Simulation summary

* Cu2SrPF8 (space group P-1, no. 2): DFT (PBEsol) volume 14.3 Å³/atom
* θ-CuAl2, -2.25% uniaxial deformation along [100]: PET-OMAD-S (machine-learned potential) volume 14.4 Å³/atom; vs measured: unstrained CuAl2 (I4/mcm): volume = 14.96 Å³/atom (diffraction)
* Al7Sb5As2 (space group R3m, no. 160), -1% biaxial strain parallel to (0001): DFT (r2SCAN) volume 27.2 Å³/atom
* ordered Mg0.25Hg0.75S0.25Te0.75 (space group Amm2, no. 38): hybrid DFT (HSE06) volume 32.4 Å³/atom
* ordered AgCl0.5I0.25Br0.25 (space group C2, no. 5): DFT (PBEsol) volume 28.2 Å³/atom
* Au6Ga (space group R-3): PET-MAD-S 1.6 (machine-learned potential) volume 17.6 Å³/atom
* CoPd3Au2Sn8 (space group Pm): DFT (r2SCAN) volume 21.3 Å³/atom
* ordered PtS1.6Se0.4 (space group P-3m1, no. 164), at p = 1.5 GPa: HSE06+D3 volume 18.0 Å³/atom